Simulation summary

CsMgTlTe2 (C2/m)
functional: DFT-r2SCAN
unit-cell parameter a: 19.42 angstrom
unit-cell parameter b: 4.718 angstrom
lattice parameter c: 10.35 angstrom
calculated density: 4.974 g cm⁻³
average nearest-neighbor distance: 3.094 angstrom
lattice angle β of the conventional cell: 119.6 degrees

Mg2YGa4 (C2/c)
functional: DFT-PBEsol
unit-cell parameter a: 16.26 angstrom
unit-cell parameter b: 5.788 angstrom
lattice parameter c: 5.809 angstrom
calculated density: 5.094 g cm⁻³
average nearest-neighbor distance: 2.661 angstrom
lattice angle β of the conventional cell: 96.75 degrees

InGa2N2As (P3m1)
functional: DFT-r2SCAN
unit-cell parameter a: 3.567 angstrom
lattice parameter c: 8.851 angstrom
calculated density: 6.083 g cm⁻³
average nearest-neighbor distance: 2.041 angstrom
shortest interatomic distance d_min: 1.928 angstrom

BaYPt2P2 (P-3m1)
functional: DFT-r2SCAN
unit-cell parameter a: 4.147 angstrom
lattice parameter c: 8.682 angstrom

Ti3MoCo2Si3 (Amm2), Nb substituting for Ti (site 2 of 2), 1 in 12
functional: DFT-r2SCAN
unit-cell parameter a: 3.464 angstrom
unit-cell parameter b: 10.74 angstrom
lattice parameter c: 6.546 angstrom
average distance from the impurity site to the 11 nearest atoms: 2.744 angstrom
change in average atomic volume: 0.339 %

Y4ZnSe3 (Pm-3m), substitutional nickel impurity at the zinc site, 1/4 substitution
functional: DFT-r2SCAN
unit-cell parameter a: 5.777 angstrom
average distance from the impurity site to the 6 nearest atoms: 2.796 angstrom
change in average atomic volume: -0.764 %

RhAgP2O8 (C2/m)
functional: DFT-r2SCAN
unit-cell parameter a: 7.969 angstrom
unit-cell parameter b: 5.208 angstrom
lattice parameter c: 6.946 angstrom
calculated density: 4.623 g cm⁻³
average nearest-neighbor distance: 1.613 angstrom
average bond length from Ag to its 2 closest atoms: 2.079 angstrom

InGaAlSb3 (P2), substitutional thallium impurity at the gallium site, 1/4 substitution
functional: DFT-r2SCAN
unit-cell parameter a: 6.335 angstrom
unit-cell parameter b: 6.343 angstrom
lattice parameter c: 9.983 angstrom
average distance from the impurity site to the 4 nearest atoms: 2.854 angstrom
change in average atomic volume: 2.117 %

cesium tetrachloroaluminate (Pnma)
functional: DFT-HSE06
unit-cell parameter a: 11.92 angstrom
unit-cell parameter b: 7.253 angstrom
lattice parameter c: 9.633 angstrom
experiment: a = 11.641, b = 7.116, c = 9.373 Å (diffraction, on the paper's own axes)

strontium dialuminate (C2/c), substitutional tellurium impurity at the aluminum site (site 1 of 2), 1/8 substitution
functional: DFT-HSE06
unit-cell parameter a: 13.46 angstrom
unit-cell parameter b: 9.273 angstrom
lattice parameter c: 5.597 angstrom
average distance from the impurity site to the 4 nearest atoms: 2.175 angstrom
change in average atomic volume: 4.689 %

Mg4Pd2Ag3 (P-3m1), substitutional zinc impurity at the magnesium site (next to 7 Ag, 4 Mg and 3 Pd), 1/16 substitution
functional: DFT-r2SCAN
unit-cell parameter a: 4.528 angstrom
lattice parameter c: 8.510 angstrom
average distance from the impurity site to the 14 nearest atoms: 2.967 angstrom
change in average atomic volume: -0.810 %

RuNi7 (Fm-3m), Ir substituting for Ru, 1 in 4
functional: DFT-r2SCAN
unit-cell parameter a: 7.086 angstrom
average distance from the impurity site to the 12 nearest atoms: 2.510 angstrom
change in average atomic volume: 0.083 %